Computed values

We ran PET-OMat-S (machine-learned potential) on A15 Ta3Sb and found that its formation energy from the elements is -0.09 eV/atom. Measurements on SnO2 (P42/mnm) at ambient pressure find a bulk modulus of 212.3 GPa (adiabatic). We ran MACE-MPA-0+D3(BJ) (machine-learned potential) on rutile stannic oxide (No. 136) (at 8 GPa) and found that its bulk modulus B is 230 GPa. In the lab, W (Im-3m) shows a shear modulus of 152.5 GPa (bcc alpha-W, surface Brillouin spectroscopy), a Young's modulus of 410 GPa (bcc), a C11 of 523 GPa (bcc, single crystal, 298 K) and a C12 of 198 GPa (bcc). When wolfram is calculated with rSCAN, the N(E) within ~0.2 eV of EF is 0.395 states/eV per atom, the Fermi velocity averaged over the Fermi surface is 8.441 10⁵ m/s, the Hill shear modulus is 157.2 GPa, the modulus of elasticity (Hill average) is 405.5 GPa, the single-crystal elastic constant C11 is 547.2 GPa and the single-crystal elastic constant C12 is 208.5 GPa. We ran PET-OMAD-S (machine-learned potential) on Re2TaTi (No. 47) ((010) biaxial strain, ε = +1%) and found that its average volume per atom is 15.5 Å^3/atom. When AlB7N8 (No. 35) (uniaxial strain ε = -1.5% along [100]) is calculated with GFN1-xTB (tight binding), the ΔE vs. the undeformed cell is 4.212 meV atom⁻¹ and the σ (uniaxial, tension positive) is -8.869 GPa. We ran WC on AgNaCs2F6 (No. 225) and found that its average volume per atom is 17.3 Å^3/atom. We ran r2SCAN+D3(BJ) on a freestanding sheet of BiSbS3 and found that its electron affinity (EA) is 5.13 eV. When a freestanding sheet of MoWS4 is calculated with GGA-PBE, the valence band maximum below the vacuum level is 5.86 eV.